First-principles data

crystal	space group	case	functional	remark	result	observed
WAl5	R32	+1% biaxial strain in the (10-10) plane	HSE	-	volume per atom 15.4 Å3/atom	-
Co5Si	Cmmm	-	PBEsol+DMFT	-	computed band gap E_g 0.00 eV	-
CdGeMg2O4	Pmm2	-	r2SCAN+rVV10	-	volume per atom 13.3 Å3/atom	-
YSc2AlN4	Cm	-	r²SCAN	-	isotropic aggregate V_S 5.119 km s⁻¹; elastic-constant Debye temperature T_D 744.8 K	-
BaSbH	P1	+1.5% biaxial strain in the (010) plane	HSE	-	computed lowest direct band-gap energy E_dir 1.022 eV	-
Hf3Te2Se	R32	-	PET-OMat-S (machine-learned potential)	-	Hill shear modulus 71.73 GPa; E_VRH 178.7 GPa; elastic tensor component C11 172.0 GPa; elastic tensor component C12 71.55 GPa; elastic tensor component C13 87.57 GPa; elastic tensor component C33 234.3 GPa	-
Ba3In2O6	I4/mmm	-	vdW-DF2	-	volume per atom 18.8 Å3/atom	volume = 17.33 Å³/atom (diffraction)
Pb7S5Se2	C2/m	-1.5% biaxial strain in the (001) plane	HSE	-	computed lowest direct band-gap energy E_dir 0.749 eV; strain energy E_s 3.801 meV atom⁻¹; ⟨σ_∥⟩ (tension positive) -1.508 GPa	-
V6C3O	R3	-	HSE	doubtful: it includes the strain energy of another functional's geometry	formation enthalpy -0.87 eV/atom	-
SrCuCrS3	Cmcm	spins 120° spiral	GGA-PBEsol	-	magnetic moment 0.00 Bohr magnetons per atom	-
L11 PtCu	-	ε_biax = +1.6% in the (10-10) plane	r2SCAN+rVV10	-	average DOS within approximately ±0.2 eV of the Fermi level 0.394 states/eV per atom; average electron speed at the Fermi level 8.000 10⁵ m/s	-
CdZnSeTe	Pmm2	-	GGA-PBEsol	-	isotropic aggregate V_S 1.839 km s⁻¹; elastic-constant Debye temperature T_D 202.7 K	-
TaNb2WC4	R3m	ordered, space group R3m, 20% unlike pairs	r²SCAN	-	average DOS within approximately ±0.4 eV of the Fermi level 0.355 states/eV per atom	-
BaMnBi2O8	C2/m	-	HSE	-	volume per atom 15.8 Å3/atom	-
STO (SrTiO3)	I4/m	+2% biaxial (001) strain at constant perpendicular cell length	GGA-PBEsol	-	harmonic mean of the directional hole effective masses 2.222 m_e; strain energy E_s 3.884 meV atom⁻¹; ⟨σ_∥⟩ (tension positive) 2.216 GPa	-
Pb2CdSeTe2	I4/mmm	-	PET-OMat-S (machine-learned potential)	-	bulk modulus B 34 GPa	-
C2H10N2OTe3W	P21/c	-	HSE06+D3	-	computed lowest direct band-gap energy E_dir 1.950 eV	-
PbBeZn2Te4	P3m1	-	GGA-PBEsol	-	formation enthalpy -0.26 eV/atom	-
Si5Ge6C	Pm	at a pressure of 6 GPa	GGA-PBEsol	-	volume per atom 18.4 Å3/atom	-
Nb2VN3	R32	-	GGA-PBEsol	-	volume per atom 10.0 Å3/atom	-
sodium titanium disulfide (NaTiS2)	P-3m1	at a pressure of 15 GPa	HSE	-	average DOS within approximately ±0.2 eV of the Fermi level 0.377 states/eV per atom; average electron speed at the Fermi level 4.955 10⁵ m/s	-
MoAlO2	R-3m	at a pressure of 16 GPa	r²SCAN	-	lattice parameter along the a axis 2.716 angstrom; c lattice constant 19.34 angstrom; crystallographic density D_x 6.245 g cm⁻³; mean distance to the closest neighbouring atom 1.907 angstrom; smallest first-neighbour distance of aluminum 1.847 angstrom; d_max from Al to its first coordination shell 1.847 angstrom	-
trilithium arsenate (Li3AsO4)	P-43n	ε_biax = +1.5% in the (001) plane	GGA-PBEsol	-	absorption edge at α = 10 μm⁻¹ 4.692 eV; R at 589 nm 8.896 %; refractive index n (λ = 589 nm) 1.850; extinction coefficient at 589 nm 0.000; refractive index n (λ = 193 nm) 1.934; extinction coefficient at 193 nm 0.764	-
Mg2Cd4Se2S3Te	Cm	-	SevenNet-l3i5+D3(BJ) (machine-learned potential)	-	volume per atom 26.9 Å3/atom	-
Ta5Nb	P-3m1	-	vdW-DF3-opt1	-	average DOS within approximately ±0.2 eV of the Fermi level 1.315 states/eV per atom	-
NaBaAgTiS4	I-4	-	GGA-PBEsol	-	electron effective mass m* 1.19 m_e	-
Ge2Cu3ZnO6	P4mm	-	rev-vdW-DF2	doubtful	maximum site-projected spin moment 0.159 μB	-
Zr4FeIr3	I4/mmm	-	r²SCAN	-	formation enthalpy -0.72 eV/atom	-
ordered Sn0.375Ge0.625Se	P1	-	r²SCAN	-	electron effective mass m* 0.24 m_e	-
MgSc2Ir	P4/mmm	-	revTPSS	-	volume per atom 20.1 Å3/atom	-
Co3IrGe4	C2/m	-	GGA-PBEsol	-	average DOS within approximately ±0.2 eV of the Fermi level 0.568 states/eV per atom; Hill shear modulus 78.68 GPa; E_VRH 203.0 GPa; polycrystalline Poisson's ratio ν (Hill average) 0.290; isotropic aggregate V_P 5.140 km s⁻¹; isotropic aggregate V_S 2.795 km s⁻¹	-
PbHg2MgTe4	R3m	-	GGA-PBEsol	-	formation enthalpy -0.28 eV/atom	-